compound, symmetry, system, measured, theory, remark, result
Mg2YFe2, I4/mmm, -, -, LAK, -, density of states within about 0.2 eV of the Fermi level 0.638 states/eV per atom; spin polarisation near the Fermi level -26.50 %; largest spin moment on one atom 2.783 μB
Cs2Nb2TeSSe4, "P1, triclinic", -, -, DFT (LDA), doubtful: it includes the strain energy of another functional's geometry, formation energy -0.9 eV per atom
BaInGa3, I-4m2, -, -, PET-MAD-S 1.6 (machine-learned potential), -, lowest optical phonon at the zone centre (negative if imaginary) 62.19 cm⁻¹
graphite (C), P63/mmc, started as P63/mmc, -, r2SCAN+rVV10, -, energy relative to the diamond structure -67.72 meV/atom
SnPbW2S8, "P1, triclinic", -, -, rVV10, -, density of states within about 0.4 eV of the Fermi level 0.451 states/eV per atom; shear modulus (Hill average) 13.66 GPa; Young's modulus (Hill average) 35.41 GPa; highest zone-centre vibration of the computed cell 364.3 cm⁻¹; energy of mixing from SnWS4 and PbWS4 in the Cm structure 5.491 meV/atom; Poisson's ratio (Hill average) 0.296
BiNbO4, P2/c, -, "BiNbO4 (Pnna): highest zone-centre phonon 894 cm⁻¹ (powder, Raman scattering at room temperature)", DFT-HSE06, without LO-TO splitting, highest zone-center phonon frequency 761 cm⁻¹
AlVO4, F-43m, +1% biaxial strain in the (001) plane, -, BLYP+U, without LO-TO splitting, highest zone-center phonon frequency 991 cm⁻¹
TaSi, I41md, -, -, DFT-r2SCAN, -, density of states within about 0.2 eV of the Fermi level 0.785 states/eV per atom; mean Fermi velocity 2.480 10⁵ m/s
CuNi2Sn, "P4/mmm, tetragonal", -, -, PBEsol+DMFT, -, calculated band gap 0.0 eV
InGaAlP3, P3m1, +1% biaxial strain in the (0001) plane, -, DFT-r2SCAN, -, "energy relative to the unstrained cell 2.370 meV/atom; mean in-plane stress, positive in tension 1.711 GPa"
Lu2InSn3O6, "C2/m, monoclinic", -1% biaxial strain in the (010) plane, -, SevenNet-l3i5 (machine-learned potential), -, lowest optical phonon at the zone centre (negative if imaginary) 46.70 cm⁻¹
Sc6TaSbO2, "Fm-3m, cubic", on the lattice of Sc6TaNbO2, -, HSE12s, -, lowest optical phonon at the zone centre (negative if imaginary) 80.18 cm⁻¹
BaCaSnF8, "Cm, monoclinic", -, -, DFT-r2SCAN, -, static dielectric constant 7
EuPtAgGe2, "I-4m2, tetragonal", -, -, DFT-PBEsol, not the ground state, transverse speed of sound in a polycrystal 1.860 km/s; elastic Debye temperature 231.8 K
Hf2AuC, R3m, -, -, DFT-PBEsol, -, formation energy -0.7 eV per atom
TaTiC, Cm, on the lattice of TaVC, -, DFT-PBEsol, -, resistivity at 300 K 88 μΩ cm